Within HSE06 hybrid DFT, Li3TeF (space group Pm-3m) is found to have a calculated band gap of 3.61 eV.
a (100)-oriented tetragonal Cs2I4Mg surface (space group I4/mmm) (slab thickness = 5.8 Å) was studied in HSE06 hybrid DFT, where its calculated band gap equals 3.94 eV.
Within HSE06 hybrid DFT, a (100)-oriented orthorhombic Mo3NbW2 surface (space group Cmmm) (slab thickness = 9.0 Å) is found to have a calculated band gap of 0.00 eV.
monoclinic AlGa3Hg2Se4 (space group Cm) was studied in HSE06 hybrid DFT, where its calculated band gap equals 1.90 eV.
Within r2SCAN meta-GGA, monoclinic Cd2MgS2Se (space group Cm) is found to have a calculated band gap of 2.06 eV.
A 2D slab of monoclinic Mo4S8Se2Ti (space group Cm) (2-layer-thick film) was studied in r2SCAN meta-GGA, where its calculated band gap equals 0.00 eV.
triclinic BaF12V2 (space group P1) was studied in rVV10, where its calculated band gap equals 2.94 eV.
Within HISS, a (010)-oriented monoclinic FKSe2Zr surface (space group P21/m) (slab thickness = 3.8 Å) is found to have a calculated band gap of 3.23 eV.
Within HISS, a (001)-oriented orthorhombic Ag2Pd surface (space group Pnma) (slab thickness = 13.6 Å) is found to have a calculated band gap of 0.00 eV.
orthorhombic Nb (space group Cccm) was studied in HSE12s+SOC, where its calculated band gap equals 0.00 eV. When Nb (Im-3m) is measured, the band gap is 0 eV (a metal, no gap).
Within HSE12, monoclinic Cu2Se3Te (space group Cc) is found to have a calculated band gap of 1.38 eV.
A slab cut parallel to the (010) plane of AlGaN2 (≈8 Å thick, Ga → B substitution at the outermost Ga sites) was studied in DFT-LDA, where its calculated band gap equals 1.13 eV.
Within HSE06 hybrid DFT, monoclinic Cu2GeHgS3Se (space group Cm) is found to have a calculated band gap of 1.01 eV.
Within HSE06 hybrid DFT, the (100) surface of Sc2In3 (space group P4/m) (10.6 Å film) is found to have a calculated band gap of 0.00 eV.
Within HLE16, a (100)-oriented orthorhombic Cl5CsPb2 surface (space group Immm) (slab thickness = 6.5 Å) is found to have a calculated band gap of 4.04 eV. When bulk Cl5CsPb2 (I4/mcm) is measured, the optical gap is 4.46 eV (powder, diffuse reflectance onset).
Within rVV10, a 2D slab of monoclinic PtSe4Ti (space group C2/m) (3-layer-thick film) is found to have a calculated band gap of 0.33 eV.
A slab cut parallel to the (001) plane of Co2Ni2Pt (~8 Å slab cut parallel to {110} of the tetragonal parent structure, with Mn occupying the outermost Co sites) was studied in DFT (PBEsol), where its calculated band gap equals 0.00 eV.
orthorhombic Al3As3GaInSb2 (space group C222) was studied in PBE0, where its calculated band gap equals 2.00 eV.
A slab cut parallel to the (010) plane of AlTa3 (thickness ≈ 10 Å, indices referred to the ordered cell, Si substituted for the outermost Al) was studied in HSE06 hybrid DFT, where its calculated band gap equals 0.00 eV.
Within r2SCAN+rVV10, a (10-10)-oriented hexagonal As2CoHfY surface (space group P63mc) (slab thickness = 10.4 Å) is found to have a calculated band gap of 0.00 eV.
orthorhombic OSc4 (space group Cmce) was studied in HSE06 hybrid DFT, where its calculated band gap equals 0.00 eV.
A 2D slab of tetragonal CuSTl (space group P4/nmm) (layer count 1) was studied in DFT-LDA, where its calculated band gap equals 0.74 eV.
a (110)-oriented tetragonal Ir5V4W surface (space group P4/mmm) (slab thickness = 7.7 Å) was studied in HSE06 hybrid DFT, where its calculated band gap equals 0.00 eV.
Within HSE06 hybrid DFT, a (100)-oriented monoclinic As2Nb surface (space group C2/m) (slab thickness = 16.3 Å) is found to have a calculated band gap of 0.00 eV. Measurements on bulk As2Nb (C2/m) find a band gap of 0 eV (a metal, no gap).